Formula & Symmetry & Case & lab value & Method & Result \\
\hline
tetragonal Fe5Co3Pt2 & P4/mmm & - & - & MACE-MPA-0 (machine-learned potential) & shear modulus (Hill average) 83.68 GPa; Young's modulus (Hill average) 220.4 GPa; elastic constant C11 299.5 GPa; elastic constant C12 116.5 GPa; elastic constant C13 179.8 GPa; elastic constant C33 256.0 GPa \\
cubic LiCa2ReO6 & Fm-3m & - & - & DFT-PBEsol & shear modulus (Hill average) 59.57 GPa; Young's modulus (Hill average) 151.7 GPa; elastic constant C11 181.5 GPa; elastic constant C12 76.40 GPa; elastic constant C44 64.77 GPa \\
trigonal HgZnSTe & P3m1 & - & - & PET-OMat-S (machine-learned potential) & shear modulus (Hill average) 18.33 GPa; Young's modulus (Hill average) 48.41 GPa; elastic constant C11 70.98 GPa; elastic constant C12 35.52 GPa; elastic constant C13 26.13 GPa; elastic constant C33 88.04 GPa \\
zinc-blende ZnSe & F-43m & - & shear modulus 29.1 GPa, Young's modulus 70 GPa (polycrystal, CVD), C11 87.2 GPa (zinc blende), C12 50.2 GPa (cubic, single crystal, 298 K), C44 44.1 GPa (cubic ZnS structure) & DFT-PBEsol & shear modulus (Hill average) 28.64 GPa; Young's modulus (Hill average) 75.07 GPa; elastic constant C11 89.83 GPa; elastic constant C12 54.27 GPa; elastic constant C44 39.41 GPa \\
rhombohedral CdMg4S5 & R3m & - & - & PET-OMAD-S (machine-learned potential) & shear modulus (Hill average) 16.61 GPa; Young's modulus (Hill average) 45.42 GPa; elastic constant C11 81.25 GPa; elastic constant C12 49.55 GPa; elastic constant C13 41.80 GPa; elastic constant C33 83.26 GPa \\
tetragonal CsCuZrN2 & P-4m2 & - & - & PET-MAD-S 1.6 (machine-learned potential) & shear modulus (Hill average) 26.26 GPa; Young's modulus (Hill average) 70.54 GPa; elastic constant C11 164.6 GPa; elastic constant C12 101.1 GPa; elastic constant C13 27.22 GPa; elastic constant C33 93.96 GPa \\
cubic RbCoF3 (rubidium cobalt trifluoride) & Pm-3m & - & shear modulus 39.68 GPa (cubic perovskite, 295 K, Hill average of single-crystal elastic constants, ultrasonic pulse); RbCoF3 (phase not stated): ordered moment 3 μB (for Co, 4.2 K) & DFT-PBEsol & shear modulus (Hill average) 36.51 GPa; Young's modulus (Hill average) 95.47 GPa; largest spin moment on one atom 2.542 μB \\
orthorhombic GeSiO4 & Cmmm & in the ZrSiO4 lattice & - & DFT-PBE & shear modulus (Hill average) 74.57 GPa; Young's modulus (Hill average) 163.0 GPa \\
LaTe & Pm-3m & - & - & PET-MAD-S 1.6 (machine-learned potential) & shear modulus (Hill average) 21.72 GPa; Young's modulus (Hill average) 57.27 GPa; energy relative to the rocksalt structure 260.3 meV/atom; Poisson's ratio (Hill average) 0.319; longitudinal speed of sound in a polycrystal 3.367 km/s; transverse speed of sound in a polycrystal 1.737 km/s \\
wurtzite indium monophosphide & - & - & InP (F-43m): shear modulus 34.3 GPa (isotropic average of measured elastic constants), Young's modulus 95 GPa (polycrystal) & DFT-PBE & shear modulus (Hill average) 30.55 GPa; Young's modulus (Hill average) 78.22 GPa; elastic constant C11 103.4 GPa; elastic constant C12 42.17 GPa; elastic constant C13 30.96 GPa \\
TlGaAlP3 & Imm2 & - & - & PET-MAD-S 1.6 (machine-learned potential) & shear modulus (Hill average) 39.45 GPa; Young's modulus (Hill average) 100.3 GPa; Poisson's ratio (Hill average) 0.271; longitudinal speed of sound in a polycrystal 5.098 km/s; transverse speed of sound in a polycrystal 2.858 km/s; elastic Debye temperature 335.1 K \\
W2MoO9 & Cmmm & - & - & PET-OMat-S (machine-learned potential) & shear modulus (Hill average) 107.5 GPa; Young's modulus (Hill average) 264.6 GPa \\